DFT results

Ga<sub>3</sub>P<sub>2</sub>As in Cm was studied in PBEsol, where its heat of formation equals -0.37 eV/atom.
Within SevenNet-0 (machine-learned potential), YInN<sub>2</sub> in P4/mmm is found to have a heat of formation of -0.78 eV/atom.
In<sub>3</sub>SbBi<sub>2</sub> in P3m1 was studied in SevenNet-l3i5 (machine-learned potential), where its heat of formation equals -0.02 eV/atom.
A 2D sheet of zirconium ditelluride in P-3m1 (layer number N = 1) was studied in LDA, where its heat of formation equals -0.86 eV/atom.
Within rev-vdW-DF2, WGeSi in I4mm (remark: doubtful: it includes the strain energy of another functional's geometry) is found to have a heat of formation of -0.02 eV/atom.
Within PBE, In2TeS in Pmn21 (remark: doubtful: it includes the strain energy of another functional's geometry) is found to have a heat of formation of -0.37 eV/atom.
TlAg<sub>3</sub> in Fm-3m was studied in PBEsol, where its heat of formation equals 0.10 eV/atom.
Within PBEsol, Si<sub>2</sub>CGe in R3m is found to have a heat of formation of 0.30 eV/atom.
Within PET-OMat-S (machine-learned potential), PdNi3Si4 in P21/m is found to have a heat of formation of -0.47 eV/atom.
Within revTPSS, a 2D sheet of 1T-tin disulfide (layer number N = 1) (remark: doubtful: it includes the strain energy of another functional's geometry) is found to have a heat of formation of -0.50 eV/atom.
Within rSCAN, a sheet of 2H-WTe2 in P63/mmc (1 layer) (remark: doubtful: it includes the strain energy of another functional's geometry) is found to have a heat of formation of -0.08 eV/atom.
Within PET-OMat-S (machine-learned potential), SrAlSnH in P3m1 is found to have a heat of formation of -0.45 eV/atom.
wurtzite indium phosphide in P6<sub>3</sub>mc was studied in PBE (remark: doubtful: it includes the strain energy of another functional's geometry), where its heat of formation equals -0.20 eV/atom. Experimentally, InP (F-43m) has a formation enthalpy of -75 kJ/mol (298 K, thermochemical tables).
Within PBE, ScTiCN in R3m is found to have a heat of formation of -1.28 eV/atom.
Within MACE-MPA-0 (machine-learned potential), Mg<sub>4</sub>ZnHg<sub>3</sub>Se<sub>2</sub>Te<sub>6</sub> in Cm is found to have a heat of formation of -0.61 eV/atom.
ordered Bi<sub>2</sub>S<sub>1.5</sub>Te<sub>1.5</sub> in Cm was studied in PBEsol, where its heat of formation equals -0.27 eV/atom.
Within PET-OMAD-S (machine-learned potential), cesium germanium bromide in I4/mcm is found to have a heat of formation of -1.24 eV/atom.
HfZrO4 in P21 was studied in PBEsol, where its heat of formation equals -3.58 eV/atom.
WMo3Se8 in Pmm2 was studied in rev-vdW-DF2, where its heat of formation equals -0.65 eV/atom.
Within rev-vdW-DF2, SnSi5C6 in P3m1 (remark: doubtful: it includes the strain energy of another functional's geometry) is found to have a heat of formation of -0.01 eV/atom.
ScAlBr<sub>5</sub>Cl in P1 was studied in PBE, where its heat of formation equals -1.44 eV/atom.
Within PBE+D3(BJ), Al5Ga3N8 in Cm (remark: doubtful: it includes the strain energy of another functional's geometry) is found to have a heat of formation of -1.27 eV/atom.
Within LDA, Ag4SeSO8 in F222 (remark: doubtful: it includes the strain energy of another functional's geometry) is found to have a heat of formation of -0.83 eV/atom.
NbVN<sub>2</sub> in P3m1 was studied in MACE-MPA-0 (machine-learned potential) (remark: doubtful: it relaxed to a cell whose proportions differ from the given one's by over 8%), where its heat of formation equals -0.85 eV/atom.